PBE gives ordered Si0.5Ge0.25Sn0.25 in P-6m2, hexagonal (remark: doubtful) a DOS near EF (about ±0.4 eV) of 0.119 states/eV per atom. HSE06@PBE gives ordered Ge0.5Si0.5O2 (001) in P2_1, monoclinic (14.1 Å thick film) an ionisation energy of 9.5 eV. LDA gives a neutral copper monovacancy in TiCuAl2 in P4/mmm, tetragonal (supercell size: 32 atoms) a DOS near EF (about ±0.4 eV) of 0.493 states/eV per atom. In experiments on HfS0.5Se1.5 (alloy, P-3m1), the band gap is 1.35 eV (300 K, optical absorption edge). PBE0@PBE predicts that ordered HfS0.5Se1.5 in Pm, monoclinic has a calculated energy gap of 2.0 eV. LDA predicts that Zn substituting for Ga in chalcopyrite CuGaSe2 in I-42d (1 in 8) has an energy of substitution of 0.2 eV. PBE+D3(BJ) gives a neutral arsenic antisite on the aluminum site (site 2 of 2) in Al2AsPO8 in P222, orthorhombic (supercell size: 24 atoms) an average outward relaxation of the first-neighbor shell around the defect of 0.211 Å and a largest displacement of a host atom of 0.233 Å. When La3Sn (Pm-3m) is measured, a = 5.125 Å (diffraction). PBE gives La3Sn in Pm-3m, cubic a unit-cell parameter a of 5.048 Å. PET-OMat-S (machine-learned potential) gives the (11-20) surface of CuPt-ordered In2AsSb in R3m (4.5 Å film) a γ_surf of 0.3 J m-2. LDA predicts that Sn substituting for Ga (site 2 of 4) in Ga4TeSe3 in P3m1 (1 in 16) (remark: doubtful: it includes the strain energy of another functional's geometry) has an energy of substitution of 1.4 eV. r²SCAN gives thallium tantalum selenide in I-43m, cubic (remark: doubtful) an electron effective mass m* of 1.00 m0. In experiments on Mg0.25Zn0.75O (alloy, P63mc), the band gap is 3.83 eV (film, optical absorption). PBE0 predicts that a nitrogen dopant on an oxygen site (site 4 of 4) in ordered Mg0.25Zn0.75O in Pm, monoclinic (doped with 25% nitrogen) (remark: doubtful) has a calculated largest eigenvalue gap in the neighborhood of the Fermi level of 1.578 eV, a cell spin magnetic moment of 0.167 Bohr magnetons and a maximum atom-resolved spin moment of 0.076 Bohr magnetons. r²SCAN predicts that Ga substituting for Sn in SnSiO4 in Cmmm (under +2% of biaxial strain in the (001) plane ({001} on the underlying tetragonal axes), 1 in 4) (remark: doubtful: it includes the strain energy of another functional's geometry) has an energy of substitution of 1.0 eV.